Relaxed structures from a DFT study of W on As's site in As2Se3 (C2/m)

They can include metastable forms and reference structures, such as a clean host or a free molecule. Learned potentials proposed many of the starting structures, and made any amorphous part.

A periodic cell (As19Se30W, charge -1, atomic moments summing to 1.7 μB), relaxed in r2SCAN+rVV10 with forces of up to 0.11 eV/Å left:
50
Lattice="-0.8078 0 9.4708 6.8407 -9.333 0.0162 6.8407 9.333 0.0162" pbc="T T T"
Se 5.052 -1.78 0.166
Se 5.02 1.787 0.156
Se 5.065 -5.583 0.347
Se 5.009 5.601 0.276
Se 11.864 -0.04 0.366
As 9.527 -3.677 1.214
As 2.748 -1.909 1.255
As 2.773 1.856 1.379
As 9.62 0.118 1.489
As 9.64 3.58 1.488
Se 6.963 3.765 2.644
Se 6.934 -0.008 2.674
Se 7.216 -7.467 2.806
Se 7.072 -3.757 2.756
Se 7.199 7.452 2.794
Se 10.288 1.852 3.126
Se 3.516 -3.798 3.309
Se 10.244 -1.816 3.268
Se 3.576 0.017 3.251
Se 3.575 3.741 3.278
As 7.978 -1.857 4.069
As 8.072 5.579 4.115
As 8.157 -5.615 4.173
As 1.367 0.023 4.177
As 7.301 1.899 4.163
As 4.905 1.959 5.093
As 4.816 -1.981 5.28
As 4.824 -5.642 5.424
As 4.793 5.653 5.35
As 11.645 0.005 5.457
Se 9.403 -3.705 6.271
Se 2.601 -1.832 6.309
Se 9.401 0.038 6.383
Se 9.435 3.677 6.377
Se 2.455 1.752 6.489
Se 5.799 3.756 6.625
Se 5.837 -3.773 6.693
Se 5.544 -0.002 6.703
Se 5.811 -7.497 6.802
Se 5.792 7.498 6.753
W 3.292 0.022 7.97
As 3.347 3.737 8.138
As 3.362 -3.821 8.234
As 10.136 -1.808 8.185
As 10.18 1.855 8.202
Se 7.848 -1.929 9.147
Se 7.89 -5.625 9.218
Se 7.892 1.891 9.228
Se 7.898 5.686 9.164
Se 1.115 -0.019 9.291

A periodic cell (As19Se30W, atomic moments summing to 0.9 μB), relaxed in r2SCAN+rVV10:
50
Lattice="-0.8078 0 9.4708 6.8407 -9.333 0.0162 6.8407 9.333 0.0162" pbc="T T T"
Se 5.085 1.694 0.091
Se 5.071 -1.87 0.155
Se 4.992 -5.608 0.342
Se 11.801 -0.023 0.336
Se 5 5.584 0.297
As 2.849 1.742 1.194
As 9.52 -3.79 1.303
As 2.773 -1.869 1.269
As 9.458 -0.027 1.318
As 9.493 3.739 1.413
Se 7.01 3.764 2.634
Se 7.114 -7.508 2.664
Se 7.013 -3.804 2.681
Se 6.982 -0.035 2.661
Se 7.102 7.52 2.682
Se 3.517 -0.039 3.144
Se 3.426 -3.737 3.183
Se 10.184 -1.873 3.201
Se 3.475 3.734 3.158
Se 10.187 1.849 3.252
As 8.075 -5.657 4.03
As 7.94 -1.92 4.038
As 1.282 0.015 4.009
As 7.91 1.857 4
As 8.027 5.631 4.03
As 4.764 5.74 5.323
As 11.632 0.068 5.402
As 5.128 2.087 5.423
As 4.839 -5.563 5.468
As 4.648 -1.712 5.937
Se 9.384 -3.741 6.302
Se 9.393 0.019 6.314
Se 2.855 1.716 6.277
Se 9.408 3.709 6.32
Se 2.309 -1.91 6.468
Se 5.87 4.023 6.712
Se 5.729 7.551 6.739
Se 5.797 -7.479 6.772
Se 5.712 -3.821 6.963
Se 6.04 0.499 6.951
W 3.651 -0.217 7.815
As 10.117 -1.837 8.145
As 3.381 3.784 8.14
As 3.256 -3.935 8.217
As 10.126 1.801 8.222
Se 1.333 -0.049 9.013
Se 7.921 -5.651 9.122
Se 7.815 -1.877 9.16
Se 7.821 1.876 9.213
Se 7.787 5.54 9.269
